First-principles data

SrCr2As2 [I4/mmm] was studied in DFT (PBEsol) (remark: not the ground state), where its density of states within about 0.4 eV of the Fermi level equals 0.880 states/eV per atom, its spin polarisation near the Fermi level equals 9.63 % and its largest spin moment on one atom equals 1.851 μB. In the lab, SrCr2As2 (I4/mmm) shows an ordered moment of 1.9 μB (for Cr, give or take 0.1, at 12 K, by neutron diffraction, on a polycrystal).
A neutral magnesium-on-rhodium antisite (site 4 of 4) in Mg<sub>3</sub>LaRh<sub>8</sub> [Cm] (36-atom cell) was studied in HSE06 hybrid DFT, where its density of states within about 0.4 eV of the Fermi level equals 0.525 states/eV per atom.